{"compound": "TiZr2O6", "space_group": "Immm", "system": "at 6 GPa", "method": "rigid-ion Morse (force field)", "remark": "without LO-TO splitting", "highest-frequency Γ mode without LO–TO splitting [cm-1]": 884}
{"compound": "Ti3NbN4", "space_group": "I4/mmm", "system": "+0.5% biaxial strain in the (110) plane", "method": "CHGNet 0.3.0 (machine-learned potential)", "E_strain [meV per atom]": 0.353, "average in-plane normal stress (+ tensile, − compressive) [GPa]": 1.128}
{"compound": "Na2PdC2", "space_group": "P-3m1", "system": "+1% biaxial strain in the (0001) plane", "method": "PET-OMat-S (machine-learned potential)", "E_strain [meV per atom]": 0.769, "average in-plane normal stress (+ tensile, − compressive) [GPa]": 0.638}
{"compound": "Ba2ZrTiO6", "space_group": "P4/mmm", "system": "+1.5% uniaxial strain along [001]", "method": "PET-OMat-S+D3(BJ) (machine-learned potential)", "cell volume per atom [Å³ per atom]": 14}
{"compound": "Li2CoMnO4", "space_group": "P2/c", "method": "PBE+U", "largest local spin magnetic moment μ_spin [μB]": 3.110}
{"compound": "21R-silicon carbide", "experiment": "SiC (P3m1): volume 10.34 Å³/atom (diffraction)", "method": "DFT-LDA", "cell volume per atom [Å³ per atom]": 10}
{"compound": "TiPdSi2", "space_group": "Pmn21", "method": "DFT (PBE)", "distance from titanium to the furthest atom in its first coordination sphere [angstrom]": 3.355}
{"compound": "indium vanadate (InVO4)", "space_group": "I41/a", "system": "on the lattice of LuVO4", "experiment": "unstrained InVO4 (Cmcm): highest zone-centre phonon 918 cm⁻¹ (Raman)", "method": "DFT (PBEsol)", "remark": "without LO-TO splitting", "highest-frequency Γ mode without LO–TO splitting [cm-1]": 796}
{"compound": "PtAl7", "space_group": "R-3m", "method": "PET-OMat-S (machine-learned potential)", "cell volume per atom [Å³ per atom]": 16}
{"compound": "Ge2BiSb3Te8", "space_group": "Pm", "method": "rev-vdW-DF2", "cell volume per atom [Å³ per atom]": 32}
{"compound": "rock salt hafnium nitride", "space_group": "Fm-3m", "method": "WC", "mean density of states in a window of roughly ±0.2 eV centred on E_F [states/eV per atom]": 0.298, "average Fermi velocity [10⁵ m/s]": 11.11}
{"compound": "Cu2NF", "space_group": "P-4m2", "system": "-0.8% biaxial strain in the (001) plane", "method": "DFT (PBE)", "cell volume per atom [Å³ per atom]": 12}